DFT results

| formula | space group | case | method | remark | result | experiment |
|---|---|---|---|---|---|---|
| O8P2SrZr | C2/m, No. 12 | - | DFT (PBEsol) | - | mean electron effective mass 1.74 m_e | - |
| In4SOTe4 | Imm2 | - | BEEF-vdW | doubtful: it includes the strain energy of another functional's geometry | formation energy -0.41 eV/atom | - |
| Hf2OTi2 | P4/mmm, No. 123 | uniaxial strain ε = -1% along [110] | DFT (PBEsol) | - | density of states within about 0.2 eV of the Fermi level 0.885 states/eV per atom; energy relative to the unstrained cell 1.336 meV/atom; uniaxial stress, positive in tension -2.246 GPa | - |
| SeZr | P4/nmm, No. 129 | - | PET-OMat-S (machine-learned potential) | - | volume 21.0 Å³/atom | - |
| GaInN5Sc3 | Imm2, No. 44 | - | DFT (PBEsol) | - | volume 11.1 Å³/atom | - |
| HfO4Ti | I41/a, No. 88 | - | r2SCAN meta-GGA | - | lowest optical phonon at the zone centre (negative if imaginary) 128.9 cm⁻¹ | - |
| Al5MoNbRh | Pmm2, No. 25 | - | r2SCAN meta-GGA | - | formation energy -0.45 eV/atom | - |
| HfZrAl4 | F-43m | - | DFT-LDA | - | density of states within about 0.2 eV of the Fermi level 0.353 states/eV per atom | - |
| LaSb4Sc4Y3 | I4mm, No. 107 | - | DFT (PBEsol) | - | bulk modulus 74 GPa | - |
| CHf2N2Nb | Imm2, No. 44 | - | SevenNet-l3i5 (machine-learned potential) | - | volume 11.7 Å³/atom | - |
| Cu2MgSnTe4 | I-42m, No. 121 | - | r2SCAN meta-GGA | - | calculated smallest direct gap 0.381 eV | - |
| AgAu4Mg2 | I4/mmm, No. 139 | - | r2SCAN meta-GGA | - | density of states within about 0.2 eV of the Fermi level 0.320 states/eV per atom | - |
| Hf2IrNbO8 | Cmm2, No. 35 | - | DSH | - | calculated smallest direct gap 2.799 eV | - |
| As2B2GaN | P3m1, No. 156 | - | AM05 | - | formation energy -0.27 eV/atom | - |
| half-Heusler AsHfRh | - | - | DFT-LDA | - | bulk modulus 178 GPa | - |
| H4LuY | P4/nmm, No. 129 | m/n superlattice, m = 2, n = 2 | r2SCAN+D3(BJ)-ATM | - | density of states within about 0.4 eV of the Fermi level 0.193 states/eV per atom | - |
| AgAlNi2O4 | I-42m, No. 121 | - | r2SCAN meta-GGA | doubtful: the run may have ended in a false, metastable or unconverged electronic or spin state; without LO-TO splitting | highest zone-center phonon frequency 703 cm-1 | - |
| Hf4IrAu | P4/mmm | +2% uniaxial strain along [001] | DFT (PBEsol) | without LO-TO splitting | highest zone-center phonon frequency 174 cm-1 | - |
| Pb2S3Tl2 | C2/m, No. 12 | - | r2SCAN+rVV10+SOC | - | calculated band gap 0.37 eV | - |
| Heusler InMgPd2 | - | keeping the TiPd2In lattice | rVV10 | without LO-TO splitting | highest zone-center phonon frequency 237 cm-1 | - |
| GeSSnTe | R3m, No. 160 | (0001) in-plane biaxial strain of +2.4% | DFT (PBEsol) | - | lattice constant a 4.207 Å; lattice constant c 19.97 Å; density 5.711 g/cm³; mean distance to the nearest neighbour 2.818 Å; shortest distance from S to its first shell of neighbours 2.770 Å; longest distance from S to its first shell of neighbours 2.928 Å | - |
| AlAu2Zn | P4/mmm, No. 123 | - | r2SCAN meta-GGA | - | resistivity times mean free path, ρλ (in the basal plane) 9.955 10⁻¹⁶ Ω m²; resistivity times mean free path, ρλ (along c) 10.66 10⁻¹⁶ Ω m² | - |
| CdCs2Na2P2 | R-3m, No. 166 | - | DFT (PBEsol) | - | hole mass (harmonic mean over directions) 1.810 m_e; shear modulus (Hill average) 4.89 GPa; Young's modulus (Hill average) 13.33 GPa; elastic constant C11 26.85 GPa; elastic constant C12 9.73 GPa | - |
| Ge3Si | P3m1, No. 156 | (0001) in-plane biaxial strain of +2% | AM05 | - | volume 23.0 Å³/atom | - |
| Ag2I4Pb | C2/m, No. 12 | - | DFT (PBEsol) | - | elastic Debye temperature 83.69 K | - |
| Al2CaCu4 | I4/mmm, No. 139 | keeping the CaMg2Cu4 lattice | DFT (PBEsol) | - | phonon-limited resistivity at 300 K 16.2 μΩ cm | - |
| SrCaMgTe3 | C2/c | - | CAM-B3LYP | - | volume 32.5 Å³/atom | - |
| Al3Ga2InSb6 | P3m1, No. 156 | - | HSEsol | - | calculated smallest direct gap 0.787 eV | - |
| Pd2CuAu | P4/mmm | - | HSE06 hybrid DFT | doubtful: it relaxed to a cell whose proportions differ from the given one's by over 8% | volume 14.9 Å³/atom | - |
| Sn2YZn | P4/mmm, No. 123 | - | r2SCAN-L | - | formation energy -0.37 eV/atom | - |
| Ca3O8P2 | C2/m, No. 12 | - | PET-OMat-S+D3(BJ) (machine-learned potential) | - | volume 11.5 Å³/atom | Ca3O8P2 (R-3m): volume = 11.42 Å³/atom (diffraction) |
| BN | F-43m, No. 216 | uniaxial strain ε = +3.6% along [111] | SCAN | - | energy relative to the unstrained cell 21.77 meV/atom; uniaxial stress, positive in tension 31.94 GPa | - |